GaAgS$_{2}$ [#156]; GGA-PBEsol (remark: doubtful); mean electronic relative permittivity: 10.86; long-wavelength refractive index (mean over directions): 3.296; vs experiment: GaAgS2 (I-42d): electronic permittivity 5.7 (optical reflectivity); GaAgS2 (chalcopyrite, I-42d): refractive index 2.4
Cs3La3Te2S4 [P1]; r²SCAN+D3(BJ)-ATM; mean electronic relative permittivity: 4.717; long-wavelength refractive index (mean over directions): 2.172
La3NOSeS [Cm]; r²SCAN; mean electronic relative permittivity: 5.823; long-wavelength refractive index (mean over directions): 2.413
Br$_{4}$ICl$_{3}$ [#44]; r²SCAN+D3(BJ); mean electronic relative permittivity: 5.444; long-wavelength refractive index (mean over directions): 2.333
ZnO [#160]; r²SCAN (remark: doubtful); mean electronic relative permittivity: 4.405; long-wavelength refractive index (mean over directions): 2.099; vs experiment: ZnO (P63mc): refractive index 1.99 (at 589 nm); ZnO (wurtzite, P63mc): electronic permittivity 3.75
PbAgBr$_{3}$ [#6], +2.4% biaxial strain in the (001) plane, other dimensions held; GGA-PBEsol; mean electronic relative permittivity: 4.478; long-wavelength refractive index (mean over directions): 2.116
CuAuK$_{2}$S$_{2}$ [#12]; r²SCAN+D4; mean electronic relative permittivity: 4.538; long-wavelength refractive index (mean over directions): 2.130
SnCaO$_{3}$ [#74]; GGA-PBEsol; mean electronic relative permittivity: 4.365; long-wavelength refractive index (mean over directions): 2.089